At the PBEsol level, CaIrAl3Ga3 (P4mm) shows an average volume per atom of 18.8 Å^3/atom.

At the r2SCAN+rVV10 level, BaMgS2 (Pnma) shows an average volume per atom of 26.0 Å^3/atom.

At the r2SCAN level, TlBr (P63/mmc) shows an average volume per atom of 37.0 Å^3/atom. In experiments on TlBr (Pm-3m), the volume is 31.52 Å³/atom (diffraction).

At the HISS level, Li2PbMnCl6 (R-3) shows an average volume per atom of 24.2 Å^3/atom.

According to r2SCAN, TiNb2Mo3 (Cmm2) has an average volume per atom of 16.5 Å^3/atom.

According to PBEsol, Co2Ni4Cu3Pt (C2) has an average volume per atom of 11.2 Å^3/atom.

According to LDA, AuCu4 (Immm) has an average volume per atom of 12.1 Å^3/atom.

At the r2SCAN level, TiO2-II (Pbcn) shows an average volume per atom of 10.3 Å^3/atom. Measurements on TiO2 (P42/mnm) find a volume of 10.41 Å³/atom (diffraction).